Simulation summary

| crystal | space group | case | observed | method | result |
|---|---|---|---|---|---|
| PtCuSn2 | P-3m1 | - | - | WC | D(E) averaged from about 0.2 eV below to about 0.2 eV above EF 0.370 states/eV per atom; mean Fermi speed 9.408 10⁵ m/s; VRH shear modulus G 35.08 GPa; Young's modulus E in the Hill approximation 95.29 GPa; elastic stiffness coefficient c11 138.4 GPa; elastic stiffness coefficient c12 102.9 GPa |
| V4MoC5 | R-3m, rhombohedral | P = 8 GPa | - | GGA-PBE | D(E) averaged from about 0.2 eV below to about 0.2 eV above EF 0.568 states/eV per atom |
| WTaN2 | P-6m2, hexagonal | - | - | GGA-PBEsol | D(E) averaged from about 0.2 eV below to about 0.2 eV above EF 0.403 states/eV per atom; mean Fermi speed 5.622 10⁵ m/s |
| Al5PtCo | Cm, monoclinic | - | - | GGA-PBE | D(E) averaged from about 0.2 eV below to about 0.2 eV above EF 0.403 states/eV per atom |
| PtZrSi4 | Amm2, orthorhombic | P = 6 GPa | - | r2SCAN meta-GGA | D(E) averaged from about 0.2 eV below to about 0.2 eV above EF 0.417 states/eV per atom |
| ordered Hf0.6Ti0.4N | R-3m, rhombohedral | under biaxial strain of -2.25% in the (0001) plane, other dimensions fixed | - | GGA-PBEsol | D(E) averaged from about 0.2 eV below to about 0.2 eV above EF 0.320 states/eV per atom; average in-plane stress (tensile positive) -16.57 GPa |
| WSiC2 | I-42d, tetragonal | - | - | r2SCAN meta-GGA | D(E) averaged from about 0.2 eV below to about 0.2 eV above EF 0.616 states/eV per atom |
| V2Se5 | I4/mmm, tetragonal | P = 2 GPa | - | GGA-PBE | D(E) averaged from about 0.2 eV below to about 0.2 eV above EF 0.696 states/eV per atom |
| MnNiSeTe | P3m1 | - | - | GGA-PBE | D(E) averaged from about 0.2 eV below to about 0.2 eV above EF 0.474 states/eV per atom; mean Fermi speed 3.959 10⁵ m/s; spin polarization near EF 37.39 %; maximum local spin moment 3.598 Bohr magnetons |
| CoNiSi2 | Pmm2 | +1.5% shear strain between [001] and [010] | - | r2SCAN meta-GGA | D(E) averaged from about 0.2 eV below to about 0.2 eV above EF 0.245 states/eV per atom; mean Fermi speed 5.176 10⁵ m/s; spin polarization near EF -30.19 %; maximum local spin moment 0.555 Bohr magnetons |
| AuCuO4 | Amm2 | - | - | GGA-PBEsol | D(E) averaged from about 0.2 eV below to about 0.2 eV above EF 0.616 states/eV per atom |
| Sc2RuAlO6 | C2/m | at 12 GPa | - | GGA-PBE | D(E) averaged from about 0.2 eV below to about 0.2 eV above EF 0.311 states/eV per atom |
| Pt4GeSi3 | Pm | +2% uniaxial strain along [100] | - | SCAN | D(E) averaged from about 0.2 eV below to about 0.2 eV above EF 0.232 states/eV per atom |
| WVN2 | Pmm2, orthorhombic | - | - | GGA-PBE | D(E) averaged from about 0.2 eV below to about 0.2 eV above EF 0.448 states/eV per atom; mean Fermi speed 4.071 10⁵ m/s |
| Ta3WC2N2 | Cm | +1.2% biaxial strain in the (100) plane | - | TPSS | D(E) averaged from about 0.2 eV below to about 0.2 eV above EF 0.401 states/eV per atom |
| antimony tetroxide (SbO2) | Fm-3m, cubic | - | - | GGA-PBE | D(E) averaged from about 0.2 eV below to about 0.2 eV above EF 0.496 states/eV per atom; mean Fermi speed 3.657 10⁵ m/s |
| ReMo4 | C2/m, monoclinic | (001)-plane biaxial strain: -0.5% | - | LAK | D(E) averaged from about 0.2 eV below to about 0.2 eV above EF 0.709 states/eV per atom |
| rhombohedral Ni3Se2 | R32 | - | - | r2SCAN meta-GGA | D(E) averaged from about 0.2 eV below to about 0.2 eV above EF 0.418 states/eV per atom |
| CaPbRu2O6 | I-42m | on the lattice of SrPbRu2O6 | - | GGA-PBEsol | D(E) averaged from about 0.2 eV below to about 0.2 eV above EF 0.654 states/eV per atom; spin polarization near EF -31.17 %; maximum local spin moment 0.783 Bohr magnetons |
| InMnNi2 | Fm-3m, cubic | - | ordered moment 3.7 μB (for Mn, 15 K, XMCD) | GGA-PBEsol | D(E) averaged from about 0.2 eV below to about 0.2 eV above EF 0.698 states/eV per atom; mean Fermi speed 4.548 10⁵ m/s; spin polarization near EF -35.65 %; maximum local spin moment 3.543 Bohr magnetons |
| NiIr2HfSi4 | Pm, monoclinic | (010)-plane biaxial strain: -1.6% | - | MS2 | D(E) averaged from about 0.2 eV below to about 0.2 eV above EF 0.488 states/eV per atom |
| ordered W0.5Mo0.5 | C2/m, monoclinic | +1.5% [010] uniaxial strain, lateral dimensions fixed | - | WC | D(E) averaged from about 0.2 eV below to about 0.2 eV above EF 0.543 states/eV per atom |
| In2Cr3 | R-3m, rhombohedral | - | - | GGA-PBE | D(E) averaged from about 0.2 eV below to about 0.2 eV above EF 1.058 states/eV per atom |
| TaBiSe4 | P-6m2, hexagonal | (0001)-plane biaxial strain: -3% | - | PBE+D3(BJ) | D(E) averaged from about 0.2 eV below to about 0.2 eV above EF 0.786 states/eV per atom; strain energy per atom 17.14 meV per atom; average in-plane stress (tensile positive) -3.814 GPa |
| LaRh2As2 | P4/nmm | +0.75% biaxial strain in the (001) plane | - | LAK | D(E) averaged from about 0.2 eV below to about 0.2 eV above EF 0.649 states/eV per atom |
| cubic Heusler GaMnNi2 | - | - | ordered moment 2.27 μB (for Mn, 230 K, Mn on Mn site) | GGA-PBE | D(E) averaged from about 0.2 eV below to about 0.2 eV above EF 0.691 states/eV per atom; mean Fermi speed 4.190 10⁵ m/s; spin polarization near EF -32.46 %; maximum local spin moment 3.297 Bohr magnetons |
| CaTaO3 | Pm-3m | +1.5% uniaxial strain along [110] | - | LAK | D(E) averaged from about 0.2 eV below to about 0.2 eV above EF 0.233 states/eV per atom |
| Cu2Al3Ir | P4mm, tetragonal | P = 1.5 GPa | - | GGA-PBEsol | D(E) averaged from about 0.2 eV below to about 0.2 eV above EF 0.387 states/eV per atom |
| VH | Fm-3m | on the lattice of NiH | - | revPBE | D(E) averaged from about 0.2 eV below to about 0.2 eV above EF 0.711 states/eV per atom; mean Fermi speed 3.426 10⁵ m/s |
| fcc titanium | - | - | Ti (hcp): Young's modulus 116 GPa (average); Ti (α, P63/mmc): shear modulus 45.6 GPa | GGA-PBE | D(E) averaged from about 0.2 eV below to about 0.2 eV above EF 1.717 states/eV per atom; mean Fermi speed 3.383 10⁵ m/s; VRH shear modulus G 37.75 GPa; Young's modulus E in the Hill approximation 101.6 GPa; elastic stiffness coefficient c11 135.3 GPa; elastic stiffness coefficient c12 97.32 GPa |
| VNbTi2N4 | Pmmm, orthorhombic | - | - | AM05 | D(E) averaged from about 0.2 eV below to about 0.2 eV above EF 0.561 states/eV per atom |
| vanadium disulfide (VS2) | P-3m1, trigonal | - | - | PBE+D3(BJ) | D(E) averaged from about 0.2 eV below to about 0.2 eV above EF 0.687 states/eV per atom; mean Fermi speed 3.398 10⁵ m/s |